Ni18O17(OH)2 [R-3m] / r²SCAN+U+rVV10 / shear modulus 95 GPa / Young's modulus 242 GPa
AlPO4 [P1] / r2SCAN meta-GGA / shear modulus 34 GPa / Young's modulus 79 GPa [measured: AlPO4 (berlinite, P3121): shear modulus = 33 GPa (298 K, isotropic average, constant electric field)]
HfNi6Si [#123] / r2SCAN meta-GGA / shear modulus 95 GPa / Young's modulus 249 GPa
Zr4Ti3TaMn12Ni4 [#146] / r2SCAN meta-GGA / shear modulus 77 GPa / Young's modulus 186 GPa
Ti4Nb2Mn6Ge [R-3m] / r2SCAN meta-GGA / shear modulus 86 GPa / Young's modulus 203 GPa
WTc3C2 [#187] / r2SCAN meta-GGA / shear modulus 219.8 GPa / Young's modulus 547 GPa
Y2Cr2C3 [#12] / r2SCAN meta-GGA / shear modulus 91 GPa / Young's modulus 222 GPa
KTlBr4 [#19] / r²SCAN+rVV10 / shear modulus 7 GPa / Young's modulus 17 GPa
SrLuMgZr2N5 [R3m] / r2SCAN meta-GGA / shear modulus 117 GPa / Young's modulus 286 GPa
ZrMo3B2C2 [Amm2] / r2SCAN meta-GGA / shear modulus 185 GPa / Young's modulus 457 GPa
alumina [#36] / r2SCAN meta-GGA / shear modulus 48 GPa / Young's modulus 123 GPa [measured: Al2O3 (R-3c): shear modulus = 163 GPa (ceramic, pore-free); Al2O3 (phase not stated): Young's modulus = 400 GPa (bulk value)]
Hf5BAs3 [P63/mcm] / r2SCAN meta-GGA / shear modulus 97 GPa / Young's modulus 241 GPa
AlSiTe3 [#162] / r²SCAN+rVV10 / shear modulus 18 GPa / Young's modulus 45 GPa
Li2Ba4TiTcO6F6 [I4/mmm] / r²SCAN+rVV10 / shear modulus 72 GPa / Young's modulus 179 GPa
indium antimonide [#205] / r²SCAN+rVV10 / shear modulus 24 GPa / Young's modulus 61 GPa [measured: InSb (F-43m): shear modulus = 22.1 GPa (isotropic average of measured elastic constants); InSb (zincblende, F-43m): Young's modulus = 61.9 GPa (isotropic polycrystal average)]
Mn2IrPd [P4/mmm] / r2SCAN meta-GGA / shear modulus 89 GPa / Young's modulus 228 GPa
Hg2CuTi-type Ti2MnAl / r2SCAN meta-GGA / shear modulus 73 GPa / Young's modulus 178 GPa
magnesium sulfide [#136] / r2SCAN meta-GGA / shear modulus 12 GPa / Young's modulus 34 GPa
Pt5CuIn4 [#25] / BEEF-vdW / shear modulus 42 GPa / Young's modulus 113 GPa
NaMgAlIrO6 [P312] / r²SCAN+rVV10 / shear modulus 32 GPa / Young's modulus 83 GPa
Hg3Cd4Te6I2 [#8] / r²SCAN+rVV10 / shear modulus 9.7 GPa / Young's modulus 25.9 GPa
silver iodide [#216] / r2SCAN meta-GGA / shear modulus 5 GPa / Young's modulus 14 GPa [measured: AgI (β, P63mc): shear modulus = 4.4 GPa, Young's modulus = 12 GPa]
lithium hexafluoroarsenate [#148] / r2SCAN meta-GGA / shear modulus 21 GPa / Young's modulus 48 GPa
MnRhB [#62] / r2SCAN meta-GGA / shear modulus 90 GPa / Young's modulus 235 GPa